{"formula": "Rb2Y2S3O", "sg": "Pm", "xc": "DFT (r2SCAN)", "remark": "doubtful", "CBM effective mass [m_e]": 0.61}
{"formula": "Nb4CN3", "sg": "R-3m", "xc": "PET-OMAD-S (machine-learned potential)", "average volume per atom [Å^3/atom]": 10.7}
{"formula": "MnSe", "sg": "P6_3/mmc", "xc": "DFT (r2SCAN)", "remark": "not the ground state; doubtful: it relaxed to a cell whose proportions differ from the given one's by over 8%", "magnetization M [μB per atom]": 2.50}
{"formula": "IrPtAl2", "sg": "P4/mmm", "xc": "vdW-DF", "density of states within about 0.2 eV of the Fermi energy [states/eV per atom]": 0.244, "mean magnitude of the group velocity on the Fermi surface [10⁵ m/s]": 8.276}
{"formula": "HfSSe", "case": "sheet", "xc": "DFT (PBE)", "ionisation energy [eV]": 5.81}
{"formula": "GeSe", "case": "ultrathin sheet, strained -1% along both in-plane axes", "xc": "DFT (PBE)", "remark": "doubtful", "ionisation energy [eV]": 5.59}
{"formula": "PdTe2", "sg": "P-3m1", "xc": "MS2", "average volume per atom [Å^3/atom]": 23.8, "experiment": "volume 23.90 Å³/atom (113 K, diffraction)"}
{"formula": "ideal beta-cristobalite GeO2", "sg": "Fd-3m", "xc": "DFT (PBEsol)", "average volume per atom [Å^3/atom]": 21.5, "experiment": "GeO2 (P42/mnm): volume 9.26 Å³/atom (diffraction)"}
{"formula": "HfNbO4", "sg": "R-3m", "case": "ε_biax = -3% in the (0001) plane", "xc": "DFT (PBE)", "density of states within about 0.2 eV of the Fermi energy [states/eV per atom]": 0.749}
{"formula": "CdZn4Se3Te2", "sg": "R3m", "xc": "Stillinger-Weber (force field)", "average volume per atom [Å^3/atom]": 25.8}
{"formula": "SnTi2O6", "sg": "C2", "case": "+0.5% biaxial strain in the (001) plane", "xc": "B3LYP+D3(BJ)-ATM", "calculated direct band gap [eV]": 5.607}
{"formula": "Ti5NbN6", "sg": "P-3m1", "xc": "TPSS", "remark": "doubtful: it includes the strain energy of another functional's geometry", "formation energy per atom [eV/atom]": -1.70}
{"formula": "LaVF6", "sg": "Cmme", "xc": "PBE+U", "average volume per atom [Å^3/atom]": 13.0}
{"formula": "Ca2GeO4", "sg": "Pbam", "xc": "PBE+D3(BJ)", "remark": "doubtful: it includes the strain energy of another functional's geometry", "formation energy per atom [eV/atom]": -2.57}
{"formula": "Sn4As", "sg": "I4/mmm", "xc": "LAK", "remark": "doubtful: it includes the strain energy of another functional's geometry", "formation energy per atom [eV/atom]": 0.44}
{"formula": "Mo4MnAs", "sg": "P4/mcc", "xc": "DFT (PBE)", "unit cell dimension a [Å]": 5.918, "length of lattice vector c [Å]": 5.134}